Calculated properties

At the PET-OMat-S (machine-learned potential) level, B2AlSb3 [No. 119] shows a volume of 22.1 Å³/atom.

According to AM05, rutile GeO2 [No. 136] (+0.5% biaxial strain in the (001) plane) has a volume of 9.8 Å³/atom. In the lab, unstrained GeO2 (P42/mnm) shows a volume of 9.20 Å³/atom (diffraction).

At the DFT (LDA) level, SnHfO3 [No. 148] shows a volume of 15.8 Å³/atom.

At the PET-OMat-S (machine-learned potential) level, TlGaAs2 [No. 123] shows a volume of 22.7 Å³/atom.

At the DFT-PBE level, SrPbTi2O6 [No. 123] (-0.75% biaxial strain in the (001) plane) shows a volume of 12.2 Å³/atom.

At the revPBE level, SC16 GaAs shows a volume of 22.9 Å³/atom. Experimentally, GaAs (F-43m) has a volume of 22.59 Å³/atom (diffraction).

According to PET-OMat-S (machine-learned potential), BiGa2AlP4 [Pm] has a volume of 23.2 Å³/atom.

According to DFT-PBEsol, Si3GeC2 [Cc] (+1.2% biaxial strain in the (001) plane) has a volume of 13.5 Å³/atom.

According to DFT-r2SCAN, InAu3O2 [No. 67] has a volume of 19.0 Å³/atom.

According to DFT-r2SCAN, NaAuTe [No. 194] has a volume of 26.7 Å³/atom. Measurements on it find a volume of 25.54 Å³/atom (diffraction).

According to DFT-PBEsol, IrCo3Si8 [No. 166] (at 4 GPa) has a volume of 12.9 Å³/atom.

According to PET-OMat-S (machine-learned potential), PtNiRu2 [No. 12] has a volume of 13.6 Å³/atom.